Calculations on the Ru-Ni-Al compound RuNiAl<sub>2</sub> (Fm-3m) with DFT-PBEsol yield a calculated electronic band gap of 0.00 eV.

With CHGNet 0.3.0 (machine-learned potential), we obtain for the Nb-Mo-Pd compound NbMoPd (P4/nmm) a cell volume per atom of 16.5 Å^3/atom.

With r2SCANh, we obtain for Cs<sub>2</sub>OsO<sub>2</sub>Cl<sub>4</sub> (C2/m) a calculated E<sub>g</sub> (direct) of 2.985 eV.

With DFT-PBEsol, we obtain for Cr3Si (Fm-3m) (on the lattice of Co3Si) an electronic DOS in a window of about ±0.2 eV centered on the Fermi energy of 0.889 states/eV per atom, an average Fermi velocity of 3.156 10⁵ m/s and a largest local magnetic moment (spin contribution) of 0.000 Bohr magnetons.

Calculations on CaMoB4 (P6/mmm) with DFT (r2SCAN) yield a heat of formation of -0.39 eV/atom.

Calculations on Li3NbO4 (I4/mmm) (at 3 GPa) with r2SCAN+SOC yield a cell volume per atom of 8.7 Å^3/atom. As measured, Li3NbO4 (C2/m) at ambient pressure has a volume of 9.48 Å³/atom (300 K, diffraction).

Calculations on Co2AuIn (P4/mmm) with LDA (VWN) yield a calculated electronic band gap of 0.00 eV.

Calculations on BaCdGa2Al (I-4m2) with DFT (LDA) yield a heat of formation of -0.41 eV/atom.

With DFT-PBEsol, we obtain for the V-Rh compound VRh<sub>3</sub> (P6<sub>3</sub>/mmc) a basal-plane ρ<sub>e</sub>-ph at 300 K of 12.17 micro-ohm cm, a phonon resistivity ρ<sub>ph</sub> parallel to c at T = 300 K of 10.26 micro-ohm cm, a λ<sub>e</sub>-ph of 0.277 and a mean free path l<sub>e</sub> of conduction electrons at 300 K of 9.762 nm.

With DFT (r2SCAN), we obtain for Zn2SnO4 (I-42d) a heat of formation of -1.59 eV/atom.

Calculations on the Hf-Zr-Pt-Ni compound HfZrPt<sub>4</sub>Ni<sub>2</sub> (I4/mmm) with WC (remark: doubtful: it includes the strain energy of another functional's geometry) yield an alloy formation enthalpy from the P4/mmm parent compounds HfPt<sub>2</sub>Ni and ZrPt<sub>2</sub>Ni of 0.781 meV per atom.

Calculations on Hg<sub>3</sub>Zn<sub>5</sub>S<sub>5</sub>Se<sub>3</sub> (P3m1) (under biaxial strain of -1.2% in the (0001) plane) with PET-OMAD-S (machine-learned potential) yield a cell volume per atom of 22.2 Å^3/atom.

Calculations on Be<sub>3</sub>HgS<sub>3</sub>Se (R3m) with r2SCAN+SOC yield a calculated electronic band gap of 0.55 eV.

With DFT (r2SCAN), we obtain for Rb2SeCl4I2 (I4/mmm) an average electron effective mass of 0.37 mₑ.

Calculations on the Pt-Au-Zn-Hg compound Pt<sub>3</sub>Au<sub>6</sub>ZnHg<sub>2</sub> (Cmm2) (under biaxial strain of -2% in the (100) plane) with PET-OMat-S (machine-learned potential) (remark: without LO-TO splitting) yield a highest phonon wavenumber at q = 0 (without LO–TO splitting) of 161 cm^-1.

With PET-OMAD-S (machine-learned potential), we obtain for calcium titanium oxide (CaTiO<sub>3</sub>) (R-3) a bulk modulus B<sub>0</sub> of 142 GPa. In the lab, CaTiO3 (Pnma) shows a bulk modulus of 175 GPa (ultrasonic interferometry).